First-principles data

HSE06 predicts that tetragonal Ga2Se5 (I4/m) has a computed E_g^dir of 2.30 eV and a computed electronic band gap E_g with SOC included of 2.17 eV.
r2SCAN gives orthorhombic MgAlB6 (Cmce) a computed E_g^dir of 0.85 eV.
HSE06 gives CdZn3Se4 (P-43m) a computed E_g^dir of 2.04 eV, a computed electronic band gap E_g with SOC included of 1.90 eV, a calculated density of 5.28 g/cm^3 and an E_compound − E_competing phases of 13 meV atom⁻¹. As measured, CdZn3Se4 (alloy, F-43m) has a band gap of 2.46 eV (film, 15 K, photoluminescence).
HSE06 predicts that rhombohedral MgGe3Te4 (R3m) has a computed E_g^dir of 0.84 eV.